Formula; Space group; System; Functional; Remark; Volume [A^3/atom]; measured
NiAuIn2; C2/m; -; r²SCAN; -; 19.7; -
Fe4Mn; R-3m, rhombohedral; 4.5 GPa; MACE-MPA-0 (machine-learned potential); -; 10.3; -
CHfMoN; P3m1, trigonal; ε_biax = +3% in the (0001) plane; GGA-PBEsol; -; 11.2; -
CdO10Sn4Zn; Amm2, orthorhombic; ε_biax = +1% in the (010) plane; LDA; -; 13.4; -
ordered Sc0.875Al0.125N; Fmm2, orthorhombic; -; GGA-PBEsol; -; 12.7; -
vacancy-ordered double perovskite Cs2I6Sn; -; [111] axis strained uniaxially by -2.25%; GGA-PBE; -; 48.0; unstrained Cs2I6Sn (Fm-3m): volume 43.67 Å³/atom (293 K, diffraction)
tetragonal PbTiO3; P4mm; -; GGA-PBE; -; 14.0; volume 12.68 Å³/atom (298 K, diffraction)
Br2InK; P-3m1, trigonal; -; PET-OMAD-S (machine-learned potential); -; 35.0; -
GeMoSi3W; Amm2, orthorhombic; -; GGA-PBE; -; 14.1; -
ordered Sn0.125Si0.375Ge0.5; I-42m, tetragonal; -; GGA-PBEsol; -; 22.8; -
CrMoO6; P4mm, tetragonal; -; GGA-PBE; doubtful: it relaxed to a cell whose proportions differ from the given one's by over 8%; 14.9; -
Al5N4As; I-4; -; PET-MAD-S 1.6+D3(BJ) (machine-learned potential); -; 12.2; -
AlAs2Ga2P; I-4m2, tetragonal; -; PBEsol+D3(BJ); -; 21.6; -
CuAu-I-type MnPt; -; -; PET-OMat-S (machine-learned potential); doubtful: it relaxed to a cell whose proportions differ from the given one's by over 8%; 15.0; volume 14.66 Å³/atom (diffraction)
FeLiNbO4; Imma, orthorhombic; [100] axis strained uniaxially by -2.4%; PET-OMat-S (machine-learned potential); -; 11.9; -
ordered Cd0.5Zn0.5Te; P-4m2, tetragonal; -; PBEsol+U; -; 30.8; -
RuNiCu2; Cm; -2% biaxial strain in the (100) plane; PET-OMat-S (machine-learned potential); -; 11.9; -
PdNi2; C2/c; +0.8% biaxial strain in the (010) plane; EAM (force field); -; 12.5; -
AlInMgO4; R3m, rhombohedral; ε_biax = +1.6% in the (0001) plane; GGA-PBEsol; -; 11.4; -
Pb3HgMgTe5; R3m; -; GGA-PBE; -; 32.4; -
Se4SnW; P3m1, trigonal; -; r²SCAN+rVV10; -; 23.7; -
ordered Mg0.5Zn0.5O; P4/mmm, tetragonal; [110] axis strained uniaxially by -2.4%; PET-OMAD-S+D3(BJ) (machine-learned potential); -; 9.3; -
LiCu; Pm-3m; -; SevenNet-0 (machine-learned potential); -; 12.6; -
AgCl6K2Sb; Fm-3m, cubic; -; r²SCAN; -; 29.6; -